Calculated properties

| Formula | Symmetry | Case | experiment | Method | Incompressibility [GPa] |
|---|---|---|---|---|---|
| InGaN2 | R-3m | ε_biax = -2% in the (0001) plane | - | GGA-PBEsol | 230 |
| NbN | I41md | - | NbN (hexagonal epsilon, P63/mmc): bulk modulus = 373 GPa (ceramic, 300 K, ultrasonic measurements) | PET-OMAD-S (machine-learned potential) | 294 |
| AlNbC2 | R-3m | - | - | GGA-PBEsol | 252 |
| LiAgIn2Te4 | I-4 | - | - | PET-OMAD-S (machine-learned potential) | 33 |
| CaScSiH | P-6m2 | - | - | DFT-LDA | 64 |
| SrAlSiH | P3m1 | ε_biax = -1.5% in the (0001) plane | - | GGA-PBEsol | 61 |
| TaMoC2 | P-3m1 | - | - | GGA-PBEsol | 335 |
| TaSiAs | P4/nmm | - | - | PET-OMAD-S (machine-learned potential) | 162 |
| NaCl-type NaH | - | - | bulk modulus = 19.4 GPa (powder, high-pressure X-ray diffraction) | GGA-PBEsol | 24 |
| AlBP2 | P-4m2 | -1.5% biaxial strain in the (110) plane | - | GGA-PBEsol | 124 |
| NbMoN | P3m1 | - | - | GGA-PBEsol | 254 |
| VMoN2 | Imm2 | - | - | PET-OMat-S (machine-learned potential) | 357 |
| TaHfN | P4/nmm | - | - | PET-OMAD-S (machine-learned potential) | 180 |
| 2H-ScCuO2 | P63/mmc | - | - | GGA-PBEsol | 149 |
| SnSi7 | P-4m2 | - | - | PET-OMAD-S (machine-learned potential) | 79 |
| layered LiCoO2 | R-3m | - | bulk modulus = 141 GPa (layered rhombohedral (O3), powder, 300 K, high-pressure synchrotron XRD) | GGA-PBEsol | 161 |